Calculated properties

1. trigonal LiSAF (LiSrAlF6) [P-31c, #163]: r²SCAN+rVV10 bulk modulus 69 GPa
2. orthorhombic NdInSb2 [Cmcm, #63], treated as non-magnetic: r²SCAN+rVV10 volume 30 Å³/atom
3. AgCa2YSe4 [P4/mmm]: PBEsol volume 24 Å³/atom
4. Cs3CoF6 [I4/m], no spin: r²SCAN+U volume 20 Å³/atom
5. BaMnSb2 [Imm2]: r²SCAN+rVV10 net magnetic moment 0.0 μB/atom
6. tetragonal CaEu4Br4F6 [I4/mmm, #139], gap: HSE06, wavelength: 589, thickness: 500: r²SCAN with independent particles and HSE06's gap, where absorption reaches 1 per μm (remark: by direct transitions alone, 0.10 eV above the indirect gap) photon energy at which absorption reaches 1 per μm 3.34 eV
7. tetragonal Li3TaS4 [I-42m, #121]: r²SCAN+rVV10 net magnetic moment 0.0 μB/atom
8. cubic K4HfSe4 [P-43m, #215]: HSE06 calculated band gap 2.9 eV
9. hexagonal Cr3Co3SiAs2 [P-62m, #189]: PBE net magnetic moment 0.3 μB/atom
10. FeAsS [Fdd2]: HSE06 calculated least direct gap 1.44 eV; vs experiment: FeAsS (P21/c): band gap = 0.78 eV
11. rhombohedral Na13Zn4As3 [R3m, #160]: PBE formation energy -0.2 eV/atom
12. Na2CrCl4 [P21/c]: r²SCAN+U+rVV10 density 2.59 g/cm³, energy above competing phases 3 meV/atom
13. rhombohedral erbium iodide (ErI3) [R-3, #148]: rev-vdW-DF2 density 5.55 g/cm³, energy above competing phases -210 meV/atom; vs experiment: density = 5.5 g/cm³ (hexagonal, 298 K)
14. trigonal LuAgSe2 [P-3m1, #164]: r²SCAN+rVV10 volume 23 Å³/atom
15. orthorhombic Ba4SbI5 [Immm, #71]: r²SCAN+rVV10 formation energy -1.8 eV/atom
16. monoclinic europium borate (EuBO3) [P21, #4]: r²SCAN volume 11 Å³/atom; vs experiment: EuBO3 (P-1): volume = 11.64 Å³/atom (diffraction)